First-principles data

HSE06 gives tetragonal Al2PSb (I-42d, #122) a theoretical smallest direct gap of 1.803 eV.

MS-B86bl predicts that the (0001) surface of TaAlSi (P3212) (13.5 Å film) has a theoretical band gap of 0.00 eV.

r2SCAN gives a (100)-oriented surface of orthorhombic SiTi5 (Cmmm, #65) (5.9 Å film) a work function of 3.89 eV.

CHGNet 0.3.0 (machine-learned potential) predicts that face-centered cubic Tm has a volume of 30.2 Å³/atom. As measured, Tm (P63/mmc) has a volume of 30.10 Å³/atom (diffraction).